Computed values

Formula & Space group & Functional & Volume [Å³ per atom] & experimental value \\
\hline
Ti$_{3}$IrSe$_{8}$ & R$\bar{3}$m & r2SCAN+rVV10 & 22.0 & - \\
Hf4RhIr3 & I4/mmm & r2SCAN & 17.5 & - \\
Ca$_{4}$SbTe$_{3}$ & Pm$\bar{3}$m & r2SCAN+rVV10 & 32.0 & - \\
Y$_{6}$Ru$_{5}$In & Cmmm & r2SCAN & 20.5 & - \\
Li$_{3}$FeIrO$_{5}$ & P$\bar{1}$ & r2SCAN+U & 9.0 & - \\
NdAgAs$_{2}$ & P4/nmm & r2SCAN & 21.7 & NdAgAs2 (Pmmn): volume 21.34 Å³/atom (diffraction) \\
CeLi2NaI6 & R3, rhombohedral & r2SCAN+U & 37.0 & - \\
GaFeF5 & Immm, orthorhombic & r2SCAN+U & 12.7 & - \\